At the HSE06+D3 level, PNO2F6 (space group C2/m) (+2% biaxial strain in the (001) plane, other dimensions held) shows a computed lowest direct bandgap of 5.655 eV, a strain energy of -0.460 meV/atom and a mean in-plane normal stress in the tension-positive convention of 0.535 GPa. According to HSE06 hybrid DFT, tetragonal ZrIrAs (space group P42/mmc, tetragonal) (remark: doubtful: it includes the strain energy of another functional's geometry) has an energy difference ΔE with respect to the F-43m ordered configuration of 453.1 meV/atom. At the rMGGAC level, orthorhombic CdPb3SSe3 (space group Immm, orthorhombic) (Imm2 atomic arrangement with 42% mixed pairs) (remark: doubtful) shows an electron effective mass of 0.28 m_0. According to r2SCAN+SOC, monoclinic ordered Mg0.2Cd0.6Zn0.2S0.6Se0.4 (space group Cm, monoclinic) (Cm atomic arrangement with 42% mixed pairs) (remark: doubtful: it includes the strain energy of another functional's geometry) has an E − E(Cm order, 37% unlike pairs) of -11.13 meV/atom. At the DFT-LDA level, hexagonal ordered YTe0.5S0.5 (space group P63/mmc, hexagonal) shows a D(E) averaged from about 0.2 eV below to about 0.2 eV above EF of 0.259 states/eV per atom, a G_VRH of 50.27 GPa, an E_Hill of 127.5 GPa, a C11 of 134.0 GPa, a C12 of 60.11 GPa and a C13 of 71.97 GPa. At the PET-MAD-S 1.6 (machine-learned potential) level, tetragonal SrPtCuGa2 (space group P4/nmm, tetragonal) shows a lowest optical-branch frequency at the BZ center (negative for an imaginary mode) of 22.35 cm⁻¹. According to r2SCAN+D3(BJ), trigonal ordered GaTe0.5S0.5 (space group P3m1, trigonal) (P3m1 atomic arrangement with 17% mixed pairs) has an energy difference ΔE with respect to the P63mc ordered configuration of -0.048 meV/atom. At the SevenNet-0 (machine-learned potential) level, cubic SrGeH6 (space group Fm-3m, cubic) shows a G_VRH of 6.64 GPa, an E_Hill of 17.55 GPa, a C11 of 39.13 GPa, a C12 of 4.98 GPa, a C44 of 3.09 GPa and a Poisson's ratio (Voigt–Reuss–Hill average) of 0.321. At the DFT (PBEsol) level, monoclinic ordered Y3Sc0.5In0.5N4 (space group P2/m, monoclinic) (biaxial ε∥ = -1%, (100) plane) shows a volume per atom of 13.5 Å^3/atom. At the DFT (PBEsol) level, orthorhombic V2Ga (space group Cmcm, orthorhombic) shows a D(E) averaged from about 0.2 eV below to about 0.2 eV above EF of 0.765 states/eV per atom. At the EAM (force field) level, orthorhombic Fe3Co3PdNi5 (space group Pmm2, orthorhombic) shows a lowest optical-branch frequency at the BZ center (negative for an imaginary mode) of 96.47 cm⁻¹. At the HSE06+D3 level, monoclinic C4H12Br4CuN2 (space group C2/c, monoclinic) (at p = 12 GPa) (remark: without LO-TO splitting) shows a highest phonon wavenumber at q = 0 (without LO–TO splitting) of 3306 cm⁻¹. At the HSE06 hybrid DFT level, orthorhombic MnCoPt6Ni (space group Fmm2, orthorhombic) shows a D(E) averaged from about 0.2 eV below to about 0.2 eV above EF of 0.334 states/eV per atom, a spin polarisation in the vicinity of the Fermi level of -6.52 % and a largest atomic spin magnetic moment of 4.141 μ_B. At the r2SCAN meta-GGA level, monoclinic Pb3Te2Br2 (space group C2/m, monoclinic) shows a formation enthalpy of -0.78 eV atom⁻¹. According to DFT-LDA, monoclinic ordered Ba1.5Sr0.5MnO3 (space group C2, monoclinic) has a computed band gap of 0.00 eV. At the HSE06 hybrid DFT level, orthorhombic ordered Sb2Se0.5Te2.5 (space group Imm2, orthorhombic) (at p = 3 GPa) shows a computed band gap of 0.00 eV. According to r2SCAN meta-GGA, tetragonal AgAlSe2 (space group P-4m2, tetragonal) (+3% biaxial strain parallel to (001), zero out-of-plane strain) has a strong optical absorption onset E_onset at 10 μm⁻¹ of 3.015 eV, an optical reflectance for 589 nm light of 21.25 %, a refractive index n (λ = 589 nm) of 2.695, a k at 589 nm of 0.189, a refractive index n (λ = 193 nm) of 2.214 and a k at 193 nm of 1.757. In the lab, unstrained AgAlSe2 (chalcopyrite, I-42d) shows a refractive index of 2.47. According to SevenNet-l3i5 (machine-learned potential), Ti3Cu4 (space group I4/mmm) (-0.8% uniaxial strain along [001]) has a volume per atom of 14.0 Å^3/atom. Experimentally, unstrained Ti3Cu4 (I4/mmm) has a volume of 13.86 Å³/atom (diffraction). At the rMS-RPBEl level, Fe3AlGe2 (space group P6/mmm) (spins alternating (0001) planes) shows a D(E) averaged from about 0.4 eV below to about 0.4 eV above EF of 0.434 states/eV per atom and a largest atomic spin magnetic moment of 1.737 μ_B. At the HSE06 hybrid DFT level, Sn7S3SeTe3 (space group R3m) shows a computed lowest direct bandgap of 0.355 eV. According to DFT (PBEsol), tetragonal ZrRu5Si4 (space group P4/mmm, tetragonal) has a volume per atom of 13.2 Å^3/atom. At the PET-OMAD-S (machine-learned potential) level, hexagonal SrAuAs (space group P-6m2, hexagonal) shows a G_VRH of 32.52 GPa, an E_Hill of 82.85 GPa, a C11 of 140.8 GPa, a C12 of 60.95 GPa, a C13 of 26.58 GPa and a C33 of 77.50 GPa. At the LAK level, tetragonal ZrIr2Pd (space group P4/mmm, tetragonal) shows a volume per atom of 16.2 Å^3/atom. At the HISS level, rhombohedral SrTiO3 (space group R-3c, rhombohedral) (remark: doubtful) shows a computed lowest direct bandgap of 4.126 eV. Measurements on SrTiO3 (cubic perovskite) find a smallest direct gap of 3.75 eV (298 K, Gamma-Gamma). According to r2SCAN meta-GGA, tetragonal ScCrO4 (space group I41/amd, tetragonal) (input cell in Fddd, No. 70) has a volume per atom of 11.7 Å^3/atom. At the r2SCAN meta-GGA level, Ag (space group Fm-3m) (+1.5% biaxial strain in the (111) plane, other dimensions held) shows a D(E) averaged from about 0.2 eV below to about 0.2 eV above EF of 0.263 states/eV per atom, a mean magnitude of the group velocity on the Fermi surface of 14.59 10⁵ m/s, a strain energy of 5.095 meV/atom and a mean in-plane normal stress in the tension-positive convention of 3.146 GPa. According to DFT-LDA, monoclinic VTiNbS6 (space group Cm, monoclinic) (uniaxial ε_[010] = -2.25%, ε⊥ = 0) has a net spin moment of 0.00 μB per atom. At the PET-OMat-S (machine-learned potential) level, Al2Ga2Sb3As (space group P3m1) shows an incompressibility of 49 GPa. According to HLE17, wurtzite-stannite Cu2CdGeS4 (space group Pmn21, orthorhombic) (+1.6% strain applied along the [001] axis) has a directional harmonic mean hole mass ⟨1/mh*⟩⁻¹ of 0.725 m_0. According to r2SCAN meta-GGA, rhombohedral VCoSi (space group R-3m, rhombohedral) (remark: doubtful: the gap is so narrow that the bands may be inverted) has a directional harmonic mean hole mass ⟨1/mh*⟩⁻¹ of 1.275 m_0. At the DFT (PBEsol) level, rhombohedral MgB2GeO6 (space group R-3, rhombohedral) (under +1.5% shear between [1-100] and [0001]) shows a computed band gap of 4.46 eV. According to DFT (PBEsol), L10 NiFe (space group P4/mmm, tetragonal) (under +3.38% shear between [001] and [100]) has a D(E) averaged from about 0.2 eV below to about 0.2 eV above EF of 0.648 states/eV per atom, a mean magnitude of the group velocity on the Fermi surface of 4.482 10⁵ m/s, a spin polarisation in the vicinity of the Fermi level of -31.36 %, a largest atomic spin magnetic moment of 2.531 μ_B, a strain energy of 5.648 meV/atom and a σ_shear of 4.927 GPa. In experiments on unstrained NiFe (alloy, Fm-3m), the ordered moment is 2.6 μB (for Fe, neutron diffuse scattering).